Computed values

## Ta6CN2 [P312], +2.4% uniaxial strain along [0001], other dimensions held
LAK results
calculated band gap: 0.00 eV

## TaVO5 [No. 8]
GGA-PBEsol results
mean distance from the V site to its 6 nearest neighbours: 1.929 Å

## Ta2MoLi [Fm-3m]
GGA-PBE results
volume: 16.4 Å³ per atom

## MgAlLuO4 [I4mm]
GGA-PBEsol results
lowest optical phonon at the zone centre (negative if imaginary): -310.8 cm⁻¹
mean electronic relative permittivity: 4.732

## fluorite-type PtSn2, lattice fixed to that of PtIn2
r2SCAN meta-GGA results
density of states within about 0.2 eV of the Fermi level: 0.304 states/eV per atom
mean Fermi velocity: 9.359 10⁵ m/s

## Co2PtNi5 [P4/mmm]
EAM (force field) results
shear modulus (Hill average): 71.27 GPa
Young's modulus (Hill average): 190.0 GPa
elastic constant C11: 245.6 GPa
elastic constant C12: 166.3 GPa
elastic constant C13: 162.6 GPa
elastic constant C33: 232.0 GPa

## LuInGa2O6 [No. 164], (0001) in-plane biaxial strain of -3%, no out-of-plane cell relaxation
GGA-PBEsol results
lowest optical phonon at the zone centre (negative if imaginary): 78.24 cm⁻¹

## MoS2, sheet
optB86b-vdW results
remark: without LO-TO splitting
highest zone-center phonon: 462 cm⁻¹

## MgO, +0.75% [110] uniaxial strain
PW91 results
volume: 9.8 Å³ per atom
experiment: unstrained MgO (Fm-3m): volume 9.34 Å³/atom (300 K, diffraction)

## TaV3O8 [No. 38], under uniaxial strain of +1% in the [010] direction, other dimensions fixed
MACE-MPA-0 (machine-learned potential) results
energy relative to the unstrained cell: 0.725 meV/atom
uniaxial stress, positive in tension: 1.761 GPa

## NiSnNb2O8 [No. 12], lattice fixed to that of NiSnV2O8
GGA-PBE results
largest spin moment on one atom: 1.555 μB

## LiSrNb2O6 [No. 65]
MACE-MPA-0 (machine-learned potential) results
remark: without LO-TO splitting
highest zone-center phonon: 642 cm⁻¹